DFT results

Fe2Pd3Ag3 (P4mm) / SevenNet-l3i5 (machine-learned potential) / shear modulus (Hill average): 33.49 GPa / Young's modulus (Hill average): 91.79 GPa / elastic constant C11: 150.2 GPa / elastic constant C12: 101.1 GPa / elastic constant C13: 107.2 GPa / elastic constant C33: 131.9 GPa
AlInAsSb (Pmm2) / GGA-PBE / lattice constant a: 4.354 Å / lattice constant b: 4.401 Å / lattice constant c: 6.191 Å / density: 4.739 g/cm³ / mean distance to the nearest neighbour: 2.617 Å / shortest distance from Sb to its first shell of neighbours: 2.680 Å
Al₂In₄As₃Sb₃ (P3m1), -0.8% uniaxial strain along [11-20] / GGA-PBEsol / volume: 29.5 Å³ per atom
TaNb4C5 (P-6m2) / r²SCAN / density of states within about 0.2 eV of the Fermi level: 0.772 states/eV per atom
tetragonal perovskite TiPbO₃ / optB88-vdW / hole mass (harmonic mean over directions): 0.513 m_e
Bi₂GaTl (P4/mmm) / GGA-PBE / density of states within about 0.2 eV of the Fermi level: 0.450 states/eV per atom
Ni₃Co₂Si₁₀ (Immm) / r²SCAN / density of states within about 0.4 eV of the Fermi level: 0.150 states/eV per atom
simple cubic Sn / DFT-LDA / density of states within about 0.2 eV of the Fermi level: 0.528 states/eV per atom / mean Fermi velocity: 13.81 10⁵ m/s / shear modulus (Hill average): 17.56 GPa / Young's modulus (Hill average): 47.75 GPa / elastic constant C11: 125.8 GPa / elastic constant C12: 22.16 GPa [experiment: Sn (tetragonal, I41/amd): Young's modulus 49.9 GPa; Sn (β (tetragonal), I41/amd): shear modulus 20.6 GPa]
Ru₂WTa (Pmmm), at 10 GPa / GGA-PBEsol / lattice constant a: 2.854 Å / lattice constant b: 3.600 Å / lattice constant c: 5.674 Å / density: 16.15 g/cm³ / mean distance to the nearest neighbour: 2.693 Å / shortest distance from Ta to its first shell of neighbours: 2.713 Å
Cr₅TlO₈ (Pmna) / r²SCAN / largest spin moment on one atom: 3.670 μB
ordered Li₉Sn₂.₅Si₁.₅ (P3m1) / GGA-PBE / density: 2.910 g/cm³ / mean distance to the nearest neighbour: 2.688 Å / lattice constant a: 4.600 Å / lattice constant c: 25.00 Å / mean distance from the Sn site to its first shell of neighbours: 2.970 Å
In₃ScY₂N₆ (C2), +2.4% uniaxial strain along [001] / GGA-PBEsol (remark: doubtful) / hole mass (harmonic mean over directions): 0.568 m_e
Hg₂OI (C2/c), +1.6% uniaxial strain along [100] / DFT-LDA / volume: 24.2 Å³ per atom [experiment: unstrained Hg2OI (C2/c): volume 25.21 Å³/atom (diffraction)]
AlGaSc₂O₆ (Cm), on the lattice of In2GaAlO6 / GGA-PBEsol (remark: doubtful) / hole mass (harmonic mean over directions): 2.405 m_e
ordered Sn₀.₅Ge₀.₅ (Imm2) / r²SCAN (remark: doubtful) / density of states within about 0.2 eV of the Fermi level: 0.067 states/eV per atom
ZrNBr (Cmmm), at 6 GPa / GGA-PBEsol / density of states within about 0.2 eV of the Fermi level: 0.252 states/eV per atom